## TaP in I4_1md
PBEsol results
bulk modulus B0: 220 GPa
measured: bulk modulus 225 GPa (synchrotron XRD in a diamond anvil cell)

## TaWMoN3 in P3m1
PBEsol results
ρλ figure of merit for basal-plane transport: 7.641 10⁻¹⁶ Ω m²
ρλ along the c-axis: 10.16 10⁻¹⁶ Ω m²
Hill-averaged Poisson ratio: 0.288
vL (polycrystal): 6.769 km/s
transverse elastic wave velocity in the polycrystal: 3.693 km/s
ΘD (elastic): 565.2 K

## CaCdC2O6 in R-3
PET-OMAD-S (machine-learned potential) results
mixing energy relative to CaCO3 and CdCO3 in the R-3c structure: -2.248 meV atom⁻¹

## Mg3In in P6_3/mmc
PBEsol results
ΘD (elastic): 235.2 K

## YNi2 in Fd-3m
r2SCAN results
mean atomic volume: 15.0 Å^3/atom
measured: volume 15.43 Å³/atom (diffraction)

## K2Te in Fm-3m, +1% uniaxial strain along [001]
r2SCAN results
calculated min. direct gap: 2.621 eV

## ordered HgTe0.25S0.75 in P-43m
PET-OMAD-S (machine-learned potential) results
Hill-averaged shear modulus GH: 13.99 GPa
Hill Young's modulus EH: 38.53 GPa
Γ-point frequency of the computational cell's topmost phonon branch: 246.8 cm^-1
mixing energy relative to HgTe and HgS in the F-43m structure: 22.64 meV atom⁻¹
Hill-averaged Poisson ratio: 0.377
vL (polycrystal): 3.028 km/s

## zinc-blende BP in F-43m, 10 GPa
PBEsol results
bulk modulus B0: 206 GPa
measured: BP (cubic, F-43m) at ambient pressure: bulk modulus 165 GPa